Calculated properties

* sodium magnesium arsenide (NaMgAs) (space group #129): r2SCAN density 2.957 g/cm³, mean distance to the nearest neighbour 2.774 Å, lattice constant a 4.395 Å, lattice constant c 7.107 Å, mean distance from the As site to its 9 nearest neighbours 2.982 Å; vs measured: a = 4.417, c = 7.13 Å (diffraction)
* GeScSbS4 (space group I-4m2): PBE density 3.930 g/cm³, mean distance to the nearest neighbour 2.631 Å, lattice constant a 5.382 Å, lattice constant c 10.72 Å, mean distance from the Sc site to its 6 nearest neighbours 2.644 Å
* cadmium mercury selenide (CdHg4Se5) (space group #119): PBE density 7.114 g/cm³, mean distance to the nearest neighbour 2.705 Å, lattice constant a 4.429 Å, lattice constant c 31.17 Å, mean distance from the Hg site to its 4 nearest neighbours 2.712 Å
* aluminum scandium oxide (AlScO3) (space group #156): PBE+D3(BJ) density 3.574 g/cm³, mean distance to the nearest neighbour 1.881 Å, lattice constant a 3.131 Å, lattice constant c 6.563 Å, mean distance from the Sc site to its 6 nearest neighbours 2.113 Å; vs measured: AlScO3 (perovskite, Pnma): density = 4.28 g/cm³